V3Sn (Pm-3n): calculated and measured properties

Band gap: calculated: DFT-r2SCAN 0.00 eV | lab: 0 eV (A15, a metal, no gap)
Formation energy: calculated: DFT-r2SCAN -0.147 eV/atom | lab: -66.9 kJ/mol, or -0.173 eV/atom (formation enthalpy, cubic, 298 K)
Volume: calculated: DFT-r2SCAN 15.88 Å³/atom | lab: 15.35 Å³/atom (diffraction); 15.44 Å³/atom (diffraction)
Debye temperature: calculated: DFT-r2SCAN 425 K | lab: 360 K (A15); 347 K (A15)